| Formula | Symmetry | Case | experimental value | Functional | Result |
|---|---|---|---|---|---|
| CuO | Fm-3m, cubic | - | CuO (C2/c): Debye temperature = 390 K (calorimetric, low-temperature heat capacity) | SevenNet-l3i5 (machine-learned potential) | longitudinal speed of sound in a polycrystal 5.628 km/s; transverse speed of sound in a polycrystal 2.279 km/s; elastic Debye temperature 362.6 K |
| AlN | - | -1.5% (0001) biaxial strain | unstrained AlN (P63mc): volume = 10.43 Å³/atom (diffraction) | MACE-MPA-0 (machine-learned potential) | volume 10.5 Å³/atom |
| ordered NbS0.5Se1.5 | P-6m2, hexagonal | - | - | GFN1-xTB (tight binding) | theoretical band gap 0.00 eV |
| ordered SnPtS3.5Se0.5 | P3m1, trigonal | -2.25% (0001) biaxial strain | - | PBE+D3(BJ) | strain normal to the (0001) plane 3.177 % |